DFT results

HSE06 run on 3C-SiC (space group F-43m), +4.5% biaxial strain in the (111) plane finished: theoretical band gap = 1.99 eV [observed: unstrained SiC (3C, F-43m): band gap 2.36 eV (298 K)]
HSE06 run on orthorhombic Na₂CuAs (space group Cmcm), under uniaxial strain of +2% in the [001] direction finished: theoretical band gap = 1.24 eV
PBEsol run on cubic NiZrF₆ (space group Fm-3m), +0.75% biaxial strain parallel to (001) finished: theoretical band gap = 1.39 eV
HSEsol run on cubic CdO (space group Fm-3m) finished: theoretical band gap = 0.77 eV [observed: optical gap 2.5 eV]
HSE06 run on IrNiGeSi (space group Pmc21) finished: theoretical band gap = 0.00 eV
HSE06 run on tetragonal LuNbO₄ (space group P4/nbm) finished: theoretical band gap = 5.13 eV
r2SCAN run on hexagonal NaTaO₂ (space group P6₃/mmc) finished: theoretical band gap = 1.83 eV
B3PW91 run on trigonal CsRbLiRhBr₆ (space group P3m1), +1.5% biaxial strain parallel to (11-20) finished: theoretical band gap = 3.29 eV
MS2 run on RuGa2 (space group Fddd), at 6 GPa finished: theoretical band gap = 0.27 eV [observed: RuGa2 (Fddd) at ambient pressure: optical gap 0.85 eV (298 K)]
r2SCAN run on WNi2Pd2 (space group Cm) finished: theoretical band gap = 0.00 eV
HSE06 run on tetragonal TiMoPt₆ (space group P4/mmm) finished: theoretical band gap = 0.00 eV
HSE06 run on wurtzite GaP (space group P6₃mc), +1.2% biaxial strain parallel to (10-10) finished: theoretical band gap = 2.05 eV [observed: GaP (wurtzite, P63mc): band gap 2.13 eV (nanostructure, 4 K)]
r2SCAN+rVV10 run on orthorhombic CuC₄N₃ (space group Ima2), using the AgC₄N₃ cell parameters finished: theoretical band gap = 3.09 eV
HSE06 run on orthorhombic TaW₃Nb₂ (space group Cmm2) finished: theoretical band gap = 0.00 eV
DD-r2SCANH run on scheelite-type BaMoO₄ finished: theoretical band gap = 7.04 eV [observed: optical gap 4.3 eV (scheelite, powder, solid-state synthesis at 900 C, crystallite size 154 nm, UV-Vis absorption)]
HSE12s run on B2 RhGa (space group Pm-3m) finished: theoretical band gap = 0.00 eV
GW (G0W0 from HSE06) run on NaGaSi (space group P63/mmc) finished: theoretical band gap = 0.77 eV
HSE06 run on rhombohedral AgZn₂Ga (space group R3m) finished: theoretical band gap = 0.00 eV
HSE06 run on BaSnS3 (space group C2/m) finished: theoretical band gap = 1.63 eV
HSE06 run on B2CS (space group I-42d) finished: theoretical band gap = 2.24 eV
HISS+SOC run on monoclinic AlPO₄ (space group P2₁) finished: theoretical band gap = 8.31 eV [observed: AlPO4 (phase not stated): optical gap 8.1 eV]
HSE06 run on tetragonal Zr₄ZnSn (space group I422) finished: theoretical band gap = 0.00 eV
r2SCANh run on tetragonal CO₂ (space group P4₂/mnm), under 4 GPa finished: theoretical band gap = 8.18 eV
PBEsol+SOC run on tetragonal Cd₃Ir₂Ag (space group P4/mmm) finished: theoretical band gap = 0.00 eV